compound	space group	case	theory	result	lab value
ordered Mg₀.₂Cd₀.₈O	Cm, no. 8	uniaxial strain ε = -1% along [010]	DFT-PBEsol	a 11.62 Å; unit cell dimension b 3.445 Å; cell length c 8.618 Å; ρ_calc 6.084 g cm⁻³; average nearest-neighbor distance 2.099 Å; distance from oxygen to the closest atom in its first coordination shell 1.971 Å	-
MgCd₂ZnO₄	Pm, no. 6	uniaxial strain ε = +3% along [001]	DFT-PBEsol	a 5.098 Å; unit cell dimension b 3.405 Å; cell length c 6.314 Å; ρ_calc 5.735 g cm⁻³; average nearest-neighbor distance 2.031 Å; distance from magnesium to the closest atom in its first coordination shell 1.973 Å	-
MgZnW2O8	P2	-2.4% uniaxial strain along [001]	DFT-PBEsol	a 4.722 Å; unit cell dimension b 5.742 Å; cell length c 4.812 Å; ρ_calc 7.451 g cm⁻³; average nearest-neighbor distance 1.875 Å; distance from zinc to the closest atom in its first coordination shell 2.018 Å	-
ordered Sn₀.₁₂₅Si₀.₈₇₅	Pm, no. 6	-0.5% (001) biaxial strain	DFT-PBEsol	a 6.450 Å; unit cell dimension b 3.897 Å; cell length c 6.824 Å; ρ_calc 3.053 g cm⁻³; average nearest-neighbor distance 2.370 Å; distance from silicon to the closest atom in its first coordination shell 2.310 Å	-
ordered Ge₂.₅Si₀.₅N₄	Pm, no. 6	uniaxial strain ε = -1% along [010]	DFT-PBEsol	a 7.991 Å; unit cell dimension b 3.024 Å; cell length c 8.005 Å; ρ_calc 4.984 g cm⁻³; average nearest-neighbor distance 1.803 Å; distance from nitrogen to the closest atom in its first coordination shell 1.739 Å	-
rhodium sesquioxide	R3̄c, no. 167	+2% (0001) biaxial strain	DFT-PBE	a 5.279 Å; cell length c 13.69 Å; ρ_calc 7.655 g cm⁻³; average nearest-neighbor distance 2.067 Å; distance from oxygen to the closest atom in its first coordination shell 2.067 Å; d_max from O to its first coordination shell 2.092 Å	unstrained Rh2O3 (corundum, low-temperature modification, R-3c): a = 5.108, c = 13.87 Å; unstrained Rh2O3 (hexagonal, R-3c): density 8.2 g/cm³ (298 K)
HfZrTiN₃	Imm2, no. 44	+0.75% (001) biaxial strain	DFT-PBEsol	a 3.158 Å; unit cell dimension b 4.473 Å; cell length c 9.354 Å; ρ_calc 9.041 g cm⁻³; average nearest-neighbor distance 2.193 Å; distance from zirconium to the closest atom in its first coordination shell 2.236 Å	-
titanium aluminium carbide 312	P6₃/mmc, no. 194	-	DFT-r2SCAN	a 3.072 Å; cell length c 18.63 Å; ρ_calc 4.244 g cm⁻³; average nearest-neighbor distance 2.232 Å	a = 3.07, c = 18.58 Å (polycrystal), density 4.21 g/cm³
TaNb₅Mo₆Al₄	C2, no. 5	+1.2% (001) biaxial strain	DFT-r2SCAN	a 7.231 Å; unit cell dimension b 7.248 Å; cell length c 10.07 Å; ρ_calc 8.361 g cm⁻³; average nearest-neighbor distance 2.606 Å; distance from tantalum to the closest atom in its first coordination shell 2.536 Å	-
Ti₆Mn₆B	Fd3̄m, no. 227	-	DFT-PBE	a 11.18 Å	-
BeZnO₂	I4̄2d, no. 122	-	DFT-PBE	a 4.306 Å; cell length c 8.028 Å; ρ_calc 4.748 g cm⁻³; average nearest-neighbor distance 1.756 Å	-
HfWN₂	P6̄m2, no. 187	+1.2% (0001) biaxial strain	DFT-PBE	a 3.001 Å; cell length c 5.688 Å; ρ_calc 14.61 g cm⁻³; average nearest-neighbor distance 2.204 Å; distance from tungsten to the closest atom in its first coordination shell 2.165 Å; d_max from W to its first coordination shell 2.165 Å	-
ScCd4	I4/m	-3% uniaxial strain along [001]	DFT-PBEsol	a 6.787 Å; cell length c 4.422 Å; ρ_calc 8.065 g cm⁻³; average nearest-neighbor distance 2.966 Å; distance from scandium to the closest atom in its first coordination shell 3.053 Å; d_max from Sc to its first coordination shell 3.148 Å	-
TiNbO4	Pca21	-2.4% biaxial strain in the (100) plane	DFT-PBE	a 9.690 Å; unit cell dimension b 5.200 Å; cell length c 5.490 Å; ρ_calc 4.917 g cm⁻³; average nearest-neighbor distance 1.937 Å; distance from titanium to the closest atom in its first coordination shell 1.913 Å	-
HfZrO4	P-4m2	+1% biaxial strain in the (001) plane	DFT-PBEsol	a 3.605 Å; cell length c 5.134 Å; ρ_calc 8.306 g cm⁻³; average nearest-neighbor distance 2.076 Å; distance from zirconium to the closest atom in its first coordination shell 2.082 Å; d_max from Zr to its first coordination shell 2.082 Å	-
ErFe₃BC₂	P6₃/mmc, no. 194	-	DFT-PBE	a 3.317 Å; cell length c 16.10 Å	-
Ti₃Ta₃Ru₄Cu₂	P3̄m1, no. 164	+1.2% (0001) biaxial strain	DFT-r2SCAN	a 4.429 Å; cell length c 10.68 Å; ρ_calc 11.14 g cm⁻³; average nearest-neighbor distance 2.649 Å; distance from titanium to the closest atom in its first coordination shell 2.623 Å; d_max from Ti to its first coordination shell 3.140 Å	-
Ba₂ZrTiO₆	P4/mmm, no. 123	-	DFT-PBE	a 4.153 Å; cell length c 8.235 Å; ρ_calc 5.960 g cm⁻³; average nearest-neighbor distance 2.200 Å; distance from zirconium to the closest atom in its first coordination shell 2.076 Å; d_max from Zr to its first coordination shell 2.155 Å	-
Na2Pd3Ni3Ge4	P6/mmm	-0.5% uniaxial strain along [0001]	DFT-PBE	a 5.573 Å; cell length c 7.482 Å; ρ_calc 6.864 g cm⁻³; average nearest-neighbor distance 2.565 Å; distance from germanium to the closest atom in its first coordination shell 2.384 Å; d_max from Ge to its first coordination shell 2.552 Å	-
ordered Hf₀.₂₅Ti₀.₇₅O₂	Cm, no. 8	-	DFT-PBEsol	a 12.49 Å; unit cell dimension b 3.833 Å; cell length c 8.722 Å; ρ_calc 4.998 g cm⁻³; average nearest-neighbor distance 1.854 Å; conventional unit cell angle β 134.3 °	-
NiAs-type SnCu	-	uniaxial strain ε = -0.5% along [0001]	DFT-r2SCAN	a 4.148 Å; cell length c 4.979 Å; ρ_calc 8.158 g cm⁻³; average nearest-neighbor distance 2.594 Å; distance from copper to the closest atom in its first coordination shell 2.490 Å; d_max from Cu to its first coordination shell 2.699 Å	unstrained SnCu (NiAs type, P63/mmc): a = 4.198, c = 5.096 Å (298 K)
TaSTe	-	sheet	DFT-PBE	a 3.540 Å; average nearest-neighbor distance 2.590 Å; thickness t measured between outermost atomic centres 3.337 Å; distance from tantalum to the closest atom in its first coordination shell 2.477 Å; d_max from Ta to its first coordination shell 2.477 Å	-
InGaAlP₃	Imm2, no. 44	-	DFT-PBE	a 3.988 Å; unit cell dimension b 3.994 Å; cell length c 17.02 Å; ρ_calc 3.730 g cm⁻³; average nearest-neighbor distance 2.422 Å	-
WSSe	Pm, no. 6	-	PBE+D3(BJ)	a 5.565 Å; unit cell dimension b 3.215 Å; cell length c 12.52 Å; ρ_calc 8.747 g cm⁻³; average nearest-neighbor distance 2.449 Å; conventional unit cell angle β 90.44 °	-
ordered In₀.₅Ga₀.₅Sb	R3̄m, no. 166	-	DFT-PBEsol	a 4.111 Å; cell length c 20.71 Å; ρ_calc 7.035 g cm⁻³; average nearest-neighbor distance 2.893 Å; minimum nearest-neighbour distance for Ga 2.849 Å	-
1T-TiSe2	P-3m1	-1.6% biaxial strain in the (0001) plane	rev-vdW-DF2	a 3.464 Å; cell length c 6.048 Å; ρ_calc 5.438 g cm⁻³; average nearest-neighbor distance 2.544 Å; distance from selenium to the closest atom in its first coordination shell 2.544 Å; d_max from Se to its first coordination shell 2.544 Å	unstrained TiSe2 (1T, P-3m1): a = 3.54, c = 6.01 Å; unstrained TiSe2 (hexagonal, P-3m1): density 5.26 g/cm³
LuLaIr6B4	P6/mmm	-	DFT-PBE	a 5.472 Å; cell length c 6.375 Å; ρ_calc 15.17 g cm⁻³; average nearest-neighbor distance 2.381 Å; distance from boron to the closest atom in its first coordination shell 2.216 Å; d_max from B to its first coordination shell 2.272 Å	-
CuGaO2	Cmc21	+1.5% biaxial strain in the (001) plane	rev-vdW-DF2	a 3.273 Å; unit cell dimension b 5.671 Å; cell length c 10.50 Å; ρ_calc 5.631 g cm⁻³; average nearest-neighbor distance 1.915 Å; distance from oxygen to the closest atom in its first coordination shell 1.842 Å	unstrained CuGaO2 (R-3m): density 6.034 g/cm³ (X-ray)
MnSnO3	R3c	-	DFT-PBEsol	a 5.368 Å; cell length c 14.09 Å; ρ_calc 6.282 g cm⁻³; average nearest-neighbor distance 2.062 Å	-
ordered Sn₀.₅Ge₀.₅O₂	P3̄m1, no. 164	-2% (0001) biaxial strain	rVV10	a 3.051 Å; cell length c 9.139 Å; ρ_calc 5.754 g cm⁻³; average nearest-neighbor distance 2.041 Å; distance from tin to the closest atom in its first coordination shell 2.083 Å; d_max from Sn to its first coordination shell 2.083 Å	-
tetragonal rutile vanadium(IV) oxide	-	uniaxial strain ε = -1.2% along [001]	DFT-PBEsol	a 4.555 Å; cell length c 2.773 Å; ρ_calc 4.788 g cm⁻³; average nearest-neighbor distance 1.901 Å; distance from oxygen to the closest atom in its first coordination shell 1.901 Å; d_max from O to its first coordination shell 1.920 Å	unstrained VO2 (P42/mnm): a = 4.556, c = 2.86 Å (cell with a = b); unstrained VO2 (tetragonal, P42/mnm): density 4.65 g/cm³ (theoretical density)
RbAuSe	Cmcm, no. 63	+3% (001) biaxial strain	DFT-PBEsol	a 6.964 Å; unit cell dimension b 8.609 Å; cell length c 6.633 Å; ρ_calc 6.036 g cm⁻³; average nearest-neighbor distance 2.785 Å; distance from rubidium to the closest atom in its first coordination shell 3.507 Å	RbAuSe (Cmcm): a = 6.782, b = 8.332, c = 6.744 Å (diffraction, on the paper's own axes)